Q: What does DFT-LDA give for shandite-type Rh3Pb2S2?
A: The average volume per atom is 18.3 Å³ per atom.

Q: What does DFT (PBEsol) give for alpha′-gallium(III) sulfide (#9)?
A: The average volume per atom is 21.3 Å³ per atom.
In the lab, Ga2S3 (Cc) shows a volume of 21.34 Å³/atom (294 K, diffraction).

Q: What does MEAM (force field) give for MnFe2Ni (#12)?
A: The average volume per atom is 11.8 Å³ per atom.

Task: estimate the DFT (PBEsol) result for Sr2CaWO6 (#59).
Answer: average volume per atom 14.3 Å³ per atom
Experiment gives Sr2CaWO6 (P21/c) a volume of 13.84 Å³/atom (293 K, diffraction).

Task: estimate the DFT (PBE) result for magnesium germanium nitride (#166) (-1.6% [0001] uniaxial strain).
Answer: average volume per atom 9.6 Å³ per atom

Q: What does DFT (PBEsol) give for Ga7P3Sb4 (#160)?
A: The average volume per atom is 24.8 Å³ per atom.

Q: What does MACE-MPA-0 (machine-learned potential) give for Cd4SSeTe2 (Pm) (at 2 GPa)?
A: The average volume per atom is 30.9 Å³ per atom.

Task: estimate the rVV10 result for ReTiMo2Te8 (Pmm2).
Answer: average volume per atom 26.8 Å³ per atom

Q: What does DFT (PBE) give for Pb2ZnTe3 (#139)?
A: The average volume per atom is 32.2 Å³ per atom.

Task: estimate the r2SCAN meta-GGA result for Al2NAs (P3m1).
Answer: average volume per atom 15.9 Å³ per atom

Task: estimate the MACE-MPA-0 (machine-learned potential) result for rock-salt TlBr (Fm-3m).
Answer: average volume per atom 38.8 Å³ per atom
Experimentally, TlBr (Pm-3m) has a volume of 31.52 Å³/atom (diffraction).

Task: estimate the Tersoff (force field) result for GeSi4 (#166).
Answer: average volume per atom 20.5 Å³ per atom

Task: estimate the PET-OMat-S (machine-learned potential) result for NaAlSi (P4/nmm) (-0.5% biaxial strain in the (110) plane).
Answer: average volume per atom 20.9 Å³ per atom
Experimentally, unstrained NaAlSi (P4/nmm) has a volume of 21.03 Å³/atom (diffraction).

Task: estimate the DFT (PBEsol) result for Ni4GeSi3 (#146).
Answer: average volume per atom 11.5 Å³ per atom

Q: What does DFT (PBE) give for YSc3In2N6 (Cm)?
A: The average volume per atom is 12.6 Å³ per atom.

Task: estimate the PBE+D3(BJ) result for SnZrGe2O8 (Pmm2).
Answer: average volume per atom 11.0 Å³ per atom